Q: What does PET-OMat-S (machine-learned potential) give for BeZn3S4 in R3m (+1.6% uniaxial strain along [1-100])?
A: The volume is 18.9 Å³ per atom.

Task: estimate the r²SCAN result for BaSrF4 in P4/mmm.
Answer: volume 18.1 Å³ per atom

Task: estimate the GGA-PBEsol result for Ta5Cu in Cmmm.
Answer: volume 16.8 Å³ per atom

Q: What does r²SCAN+SOC give for Sr2PdGe in Amm2?
A: The volume is 29.0 Å³ per atom.

Q: What does GGA-PBEsol give for GaAl3AsP3 in P3m1?
A: The volume is 21.0 Å³ per atom.

Q: What does PET-MAD-S 1.6 (machine-learned potential) give for Cu2In2STe2Se in P1?
A: The volume is 26.3 Å³ per atom.

Task: estimate the GGA-PBEsol result for CoSnSb in F-43m.
Answer: volume 19.4 Å³ per atom

Task: estimate the r²SCAN result for Co2AlGa2 in P-3m1.
Answer: volume 13.3 Å³ per atom

Task: estimate the GGA-PBEsol result for CaBi2O6 in P-31m.
Answer: volume 14.7 Å³ per atom

Q: What does MS1 give for ReSi in P213?
A: The volume is 13.4 Å³ per atom.
In experiments on it, the volume is 13.61 Å³/atom (diffraction).

Q: What does GGA-PBEsol give for rhombohedral perovskite KNbO3?
A: The volume is 12.8 Å³ per atom.
In the lab, KNbO3 (P4mm) shows a volume of 12.98 Å³/atom (diffraction).

Task: estimate the HSE12 result for Mn2FeGa in F-43m (remark: doubtful).
Answer: volume 15.6 Å³ per atom